Calculated properties

compound, symmetry, system, functional, remark, result, experimental value
RbKCaH₄, "I4mm, tetragonal", "neutral K monovacancy (V_K), 35-atom cell", r2SCAN, -, average displacement of first-nearest-neighbor atoms away from the defect site 0.248 Å; maximum host-atom displacement 0.363 Å, -
orthorhombic BeSiN₂, "Pna2₁, orthorhombic", "(010) face, 14.4 Å film", HSE06, -, surface energy per unit area 2.60 J/m², -
Mn₂FePd₃Ni₆, "Amm2, orthorhombic", "neutral Mn monovacancy (V_Mn) (next to 7 Ni and 5 Pd), 24-atom cell", r2SCAN, -, N(E) within ~0.4 eV of E_F 0.657 states/eV per atom; spin polarization near the Fermi level -55.24 %; net spin magnetization integrated over the cell 28.03 μ_B; maximum local spin moment 3.871 μ_B, -
InCrS₃, -, "neutral S monovacancy (V_S) (next to 1 Cr and 2 In) in a sheet, 20-atom cell, from the pure elements", r2SCAN, -, formation energy E_f 1.84 eV, -
Hf4FePt, P4/mcc, "(101) surface, 8.3 Å film", BLYP, -, WF 3.50 eV, -
MgHfZrZn, P4mm, "(110) surface, 10.9 Å film", HSE06, -, calculated electronic band gap 0.00 eV, -
TiIrO₄, "I4₁md, tetragonal", "(110) face, 4.6 Å film", HSE06, doubtful: it includes the strain energy of another functional's geometry, surface energy per unit area 1.47 J/m², -
Ru₂NiB₂, "P4/mbm, tetragonal", "neutral Ru monovacancy (V_Ru), 40-atom cell, from the pure elements", r2SCAN, -, formation energy E_f 1.37 eV, -
spinel ZnGa2O4, Fd-3m, "Rh substituting for Zn, 1 in 4", LDA, -, net spin magnetization integrated over the cell 3 μ_B; maximum local spin moment 2.075 μ_B, -
Ca₄GeTe₃Se₂, "P1, triclinic", -, optB88-vdW, doubtful: it includes the strain energy of another functional's geometry, formation energy per atom -1.61 eV atom⁻¹, -
MoCo₈, "I4/mmm, tetragonal", "(101) face, 12.7 Å film", EAM (force field), -, surface energy per unit area 2.18 J/m², -
ordered HfIrCoIn₀.₅Al₀.₅, "P4̄m2, tetragonal", -, BEEF-vdW, -, N(E) within ~0.4 eV of E_F 0.389 states/eV per atom; spin polarization near the Fermi level 47.36 %; maximum local spin moment 1.016 μ_B, -
Hf5CuZn4, P4/mmm, "(101) surface, 9.5 Å film", HSE06, doubtful: it includes the strain energy of another functional's geometry, surface energy per unit area 2.08 J/m², -
Ag₇Cu₂, "P1̄, triclinic", -, MACE-MPA-0 (machine-learned potential), doubtful: it relaxed to a cell whose proportions differ from the given one's by over 8%, formation energy per atom 0.06 eV atom⁻¹, -
GaSb, R-3m, -, LDA, doubtful: it includes the strain energy of another functional's geometry, formation energy per atom -0.05 eV atom⁻¹, "GaSb (zincblende, F-43m): formation enthalpy -44 kJ/mol (298 K)"
Ta₃Au₂, "I4/mmm, tetragonal", -, r2SCAN, -, bulk modulus B 211 GPa, -
ordered VZn₁.₅Hg₀.₅Ga, "Fmmm, orthorhombic", -, HSE06, -, v_L (polycrystal) 4.920 km/s; aggregate shear-wave velocity V_S 2.770 km/s; Debye temperature from elastic constants 373.1 K, -
Ag₂AuGaF₆, "C2/m, monoclinic", -, HSE06, -, calculated smallest valence-to-conduction band gap at the same k-point 3.118 eV, -
HfZr₂C₃, -, "(101̄0)-oriented slab, about 11 Å thick ({211} on the underlying cubic axes)", v2-sregTM, -, N(E) within ~0.2 eV of E_F 0.444 states/eV per atom, -
ordered K₀.₅Li₀.₅CuBr₂, "I222, orthorhombic", "(001) face, 12.5 Å film", LDA, -, calculated electronic band gap 2.01 eV, -
Fe₃PtNi₄, "Cmmm, orthorhombic", -, r2SCAN, -, mean atomic volume 11.7 Å^3/atom, -
La₆AuGa, "C2/m, monoclinic", -, r2SCAN, -, length of lattice vector a 7.840 Å; b-axis lattice constant 7.843 Å; cell length c 8.958 Å, -
Na₂PbMnCl₆, "R3, rhombohedral", "substitutional S on the Cl site (S_Cl) (site 1 of 2), 1 in 24", r2SCAN+rVV10, doubtful: it includes the strain energy of another functional's geometry, substitution energy 2.52 eV, -
NiAl₄, "I4/mmm, tetragonal", -, SOGGA, -, N(E) within ~0.2 eV of E_F 0.335 states/eV per atom, -
AgH₃NBr, "P2₁/m, monoclinic", "(010) face, 5.9 Å film", vdW-DF2, doubtful: it includes the strain energy of another functional's geometry, surface energy per unit area 0.16 J/m², -
Cu₂GeS₂Te, "Imm2, orthorhombic", "(100) face, 7.8 Å film", HLE16, -, ionization energy 6.58 eV, -
Y₃AlInN₅, "Imm2, orthorhombic", -, PBEsol, -, calculated electronic band gap 0.83 eV, -
alpha-Po, -, -, r2SCAN, -, mean atomic volume 37.1 Å^3/atom, "volume 37.43 Å³/atom (283 K, diffraction)"
CrNi₄, "I4/m, tetragonal", -, r2SCAN, -, N(E) within ~0.2 eV of E_F 1.194 states/eV per atom, -
LuAgTe₂, "P4̄2₁m, tetragonal", "(100) face, 3.4 Å film", HSE06+BSE, doubtful, ground-state direct-exciton binding energy 1.095 eV; spectral position of the lowest-energy bright exciton 1.080 eV, -
CaCo4In6, I-42m, "(001) surface, 9.5 Å film", r2SCAN, doubtful, spin polarization near the Fermi level 1.09 %, -
As₂O₃, -, "substitutional Ge on the As site (Ge_As) (site 2 of 2) in a sheet, 1 in 8", HISS, -, calculated electronic gap between occupied and empty levels 2.859 eV; net spin magnetization integrated over the cell 1 μ_B; maximum local spin moment 0.160 μ_B, -